DFT results

Experiment gives BN (hexagonal (layered), P63/mmc) a smallest direct gap of 6.42 eV (film, 300 K, photocurrent excitation spectroscopy). Calculations on h-boron nitride (P63/mmc, #194) with DFT (LDA) yield a computed lowest direct band-gap energy E_dir of 3.430 eV.

Calculations on Li6PAs (P-6m2, #187) (+4.5% biaxial strain in the (10-10) plane, other dimensions held) with SCAN yield a computed lowest direct band-gap energy E_dir of 2.056 eV.

Calculations on ScGa2AlO6 (R3, #146) with GW (G0W0 from PBE) yield a computed lowest direct band-gap energy E_dir of 5.715 eV.

With hybrid DFT (HSE06), we obtain for CdHgSeTe (P3m1, #156) a computed lowest direct band-gap energy E_dir of 0.232 eV.

With HSE06@PBE, we obtain for a two-dimensional structure of molybdenum diselenide a computed lowest direct band-gap energy E_dir of 2.128 eV.

Measurements on unstrained SiO2 (P42/mnm) find an optical gap of 8.75 eV (single crystal, 290 K, optical absorption threshold). With DFT (PBE), we obtain for β-quartz silica (-0.75% biaxial strain in the (10-10) plane) a computed lowest direct band-gap energy E_dir of 5.758 eV.

Calculations on bismuth oxyselenide (I4/mmm, #139) (+1.6% biaxial strain in the (110) plane) with SCAN yield a computed lowest direct band-gap energy E_dir of 1.577 eV.

In the lab, GeO2 (rutile, P42/mnm) shows a band gap of 4.68 eV (10 K, optical absorption). Calculations on ideal beta-cristobalite GeO2 (Fd-3m) with HSE06@PBE yield a computed lowest direct band-gap energy E_dir of 4.859 eV.

As measured, CdCl2 (R-3m) has a band gap of 6.4 eV (single crystal, near-normal-incidence reflectance). With HSE03, we obtain for cadmium chloride (R-3m, #166) a computed lowest direct band-gap energy E_dir of 4.800 eV.

Calculations on BNO4 (I-4) with DFT (PBE) yield a computed lowest direct band-gap energy E_dir of 6.621 eV.

In the lab, unstrained AlP (zincblende, F-43m) shows a smallest direct gap of 3.62 eV (298 K). With hybrid DFT (HSE06), we obtain for zincblende aluminum phosphide (-1.2% biaxial strain in the (110) plane) a computed lowest direct band-gap energy E_dir of 4.050 eV.

Calculations on TaNbO5 (P21/m, #11) (+1.6% biaxial strain in the (001) plane, other dimensions held) with HSE06@PBE yield a computed lowest direct band-gap energy E_dir of 4.901 eV.

Calculations on a two-dimensional structure of MoW3Se8 (+3% biaxial strain in its plane) with DFT (r2SCAN) yield a computed lowest direct band-gap energy E_dir of 1.289 eV.

Calculations on 4H-germanium (-2.4% biaxial strain in the (0001) plane) with hybrid DFT (HSE06) yield a computed lowest direct band-gap energy E_dir of 0.529 eV.

With DFT (PBEsol), we obtain for TlSbO3 (R-3, #148) a computed lowest direct band-gap energy E_dir of 2.447 eV.

With B3LYP, we obtain for thortveitite-type scandium disilicate a computed lowest direct band-gap energy E_dir of 6.645 eV.

With DFT (PBEsol), we obtain for Mg3ZnSi4N8 (P1, #1) a computed lowest direct band-gap energy E_dir of 4.165 eV.

In the lab, GaP (P63mc) shows a band gap of 2.19 eV (nanostructure, film, 10 K, photoluminescence excitation). Calculations on 2H-gallium phosphide with GW (G0W0 from PBE) yield a computed lowest direct band-gap energy E_dir of 2.136 eV.

With HSE06@PBE, we obtain for MgGeSi2O7 (C2) a computed lowest direct band-gap energy E_dir of 5.691 eV.

Measurements on ZnO (P63mc) find a band gap of 3.38 eV (wurtzite). Calculations on zinc oxide with B3LYP yield a computed lowest direct band-gap energy E_dir of 2.894 eV.

As measured, Sn3N4 (Fd-3m) has a band gap of 1.6 eV (powder, soft X-ray absorption and emission spectroscopy). Calculations on tin nitride (P31c, #159) with DFT (PBEsol) yield a computed lowest direct band-gap energy E_dir of 0.315 eV.

Calculations on a two-dimensional structure of Hf2TiS5Se with DFT (PBE) yield a computed lowest direct band-gap energy E_dir of 0.431 eV.

With DFT (r2SCAN), we obtain for La3AgSiS7 (P63, #173) (-0.75% uniaxial strain along [0001]) a computed lowest direct band-gap energy E_dir of 2.382 eV.

With HSE06@PBE, we obtain for CsBiF4 (R-3m, #166) a computed lowest direct band-gap energy E_dir of 6.098 eV.